DFT results

crystal & symmetry & system & theory & result & experimental value \\
\hline
CoNi8 & I4/mmm & - & PBEsol & wavenumber of the lowest-lying optical phonon at the Brillouin zone centre (negative if imaginary) 188.0 cm⁻¹ & - \\
K₂HSI & P2₁/m & - & MACE-MPA-0+D3(BJ) (machine-learned potential) & heat of formation -1.27 eV atom⁻¹ & - \\
Ta₂Mn & I4/mmm & - & r²SCAN+rVV10 & DOS near E_F (about ±0.2 eV) 0.342 states/eV per atom; average Fermi velocity 6.667 10⁵ m/s & - \\
Ga₄AlAs₃Sb₂ & R3m & - & HISS & average volume per atom 24.8 A^3/atom & - \\
Ta₂O₅ & C2/m & at 12 GPa & r2SCAN & calculated direct gap E_g,dir 2.691 eV & Ta2O5 (Amm2) at ambient pressure: band gap 4.0 eV (powder, diffuse reflectance) \\
AgCoP & F-43m & - & MACE-MPA-0 (machine-learned potential) & wavenumber of the lowest-lying optical phonon at the Brillouin zone centre (negative if imaginary) 148.7 cm⁻¹ & - \\
NbRu & Cmcm & - & HSE06 & DOS near E_F (about ±0.2 eV) 0.551 states/eV per atom; average Fermi velocity 4.896 10⁵ m/s & - \\
La4Ga2O & I4/mmm & - & HSE06 & wavenumber of the lowest-lying optical phonon at the Brillouin zone centre (negative if imaginary) 11.17 cm⁻¹ & - \\